* AgAuZrMg (space group F$\bar{4}$3m), neutral Zr on the Mg site, 32-atom cell: OFR2 electronic density of states near the Fermi level (within about 0.4 eV) 0.595 states/eV per atom
* Ti$_6$O (space group C2/m): optB88-vdW electronic density of states near the Fermi level (within about 0.4 eV) 0.946 states/eV per atom
* MnCr$_2$ (space group P$\bar{3}$m1): HISS calculated band gap 0.0 eV
* Ga3AsSb2 (space group Pmm2): r²SCAN unit-cell parameter a 4.234 angstrom, lattice constant b 12.70 angstrom, lattice parameter c 5.961 angstrom
* VMnTlCl$_6$ (11$\bar{2}$0) (space group P312), 6.3 Å film: HSE IP 7.7 eV
* GaZn$_2$AgS$_4$ (100) (space group I$\bar{4}$2m), 8.2 Å film: r²SCAN+D4 (remark: doubtful: it includes the strain energy of another functional's geometry) surface energy σ 0.9 J/m2
* Mn3CuFe2Ge6 (space group C2/m): r²SCAN net magnetic moment μ 0.9 Bohr magnetons per atom
* ZrTe$_2$ (space group P6$_3$mc), 2D sheet, 3 layers: r²SCAN+rVV10 electronic density of states near the Fermi level (within about 0.2 eV) 0.253 states/eV per atom
* Rh$_4$VMg$_3$ (space group R$\bar{3}$m): r²SCAN unit-cell parameter a 4.337 angstrom, lattice parameter c 21.07 angstrom
* InNb (space group I4/mmm), substitutional Ga on the In site, 1 in 12: r²SCAN unit-cell parameter a 9.905 angstrom, lattice parameter c 3.436 angstrom, mean distance between the dopant and its 12 nearest neighbours 3.099 angstrom, per-atom volume change ΔV/V$_0$ -1.088 %
* InSiTe$_3$ (space group P$\bar{3}$1m), 2D sheet, 3 layers: LDA IP 5.3 eV
* Ga$_2$In$_3$As$_2$Sb$_3$ (space group I$\bar{4}$m2): HISS m$_e$* 0.03 m_0
* Sc$_6$As$_2$S (space group C2/m): r²SCAN V/N 20 A^3/atom
* AlCuAg (010) (space group P2$_1$/m), 6.6 Å film: EAM (force field) surface energy σ 1.1 J/m2
* Ta$_3$Sr$_5$SbO$_{15}$ (space group P3m1): r²SCAN m$_e$* 0.99 m_0
* BaSrMg10Ni4 (space group C2/m): GGA-PBEsol V/N 22 A^3/atom
* GaS (space group R$\bar{3}$m), substitutional C on the S site, 1 in 14: r²SCAN0 (remark: doubtful) calculated largest energy gap near the Fermi level 1.626 eV; vs experiment: GaS (3-layer polytype, R-3m): band gap = 2.55 eV (film, room-temperature photoluminescence)
* RhFe$_2$Ti, (110) thin film, about 8 Å thick, with Mn for the outermost Fe: BLYP (remark: doubtful) electronic density of states near the Fermi level (within about 0.2 eV) 0.925 states/eV per atom, spin polarization around the Fermi energy -32.00 %, maximum site-projected spin moment 3.269 μ_B
* stannite-type SnCdCu$_2$Te$_4$, substitutional W on the Cd site, 1 in 4: r²SCAN unit-cell parameter a 6.261 angstrom, lattice parameter c 12.31 angstrom, mean distance between the dopant and its 4 nearest neighbours 2.604 angstrom, per-atom volume change ΔV/V$_0$ -0.321 %
* V5Mo4 (space group I4/mmm), (110) surface, 19.3 Å film: GGA-PBEsol surface energy σ 3.0 J/m2
* SnCrRbSe$_4$ (space group Pm), neutral vacant Se site (site 2 of 4), 28-atom cell: r²SCAN mean outward displacement of first-shell atoms from the defect site 0.085 angstrom, maximum change in position of a host atom 1.819 angstrom
* Hf2Zr5C3N4 (space group Cm), neutral C-on-N antisite (site 3 of 4), 42-atom cell, from the pure elements: HSE (remark: doubtful: it includes the strain energy of another functional's geometry) ΔE$_f$ 1.2 eV
* Ga$_2$Cu$_{12}$AuAg (space group Imm2): r²SCAN electronic density of states near the Fermi level (within about 0.4 eV) 0.264 states/eV per atom
* CdV$_2$Cl$_6$ (space group C2/m), substitutional Nb on the vanadium site, 1 in 6: rVV10 (remark: not the ground state; doubtful: the cells may be in different spin or electronic states, so their differences needn't come from the stated change) substitution energy 0.8 eV
* CuNi5Te8 (space group I-4m2), neutral Ni vacancy (4-fold site), 28-atom cell, from the pure elements: r²SCAN ΔE$_f$ 0.2 eV
* SnWS$_3$Se (space group Pmm2): rVV10 heat of formation -0.4 eV per atom
* Cd$_3$S$_2$Se (010) (space group Cc), 10.9 Å film: Stillinger-Weber (force field) surface energy σ 0.8 J/m2
* Zn$_4$Cd$_2$S$_3$Se$_3$ (space group Pm), neutral vacant S site (site 2 of 3), 24-atom cell, from the pure elements: r²SCAN+D4 ΔE$_f$ 3.7 eV
* Sn$_2$Ru$_2$Mg (100) (space group P4/mbm), 3.7 Å film: r²SCAN surface energy σ 1.7 J/m2
* Hf4MoGe3 (space group I4/mcm), (101) surface, 11.7 Å film: HSE calculated band gap 0.0 eV
* FeF$_2$, (001) thin film, about 10 Å thick, with Cl for the outermost F: LDA net magnetic moment μ 1.3 Bohr magnetons per atom
* Ni$_3$PtFe$_3$Mn (space group P4mm): r²SCAN net magnetic moment μ 1.9 Bohr magnetons per atom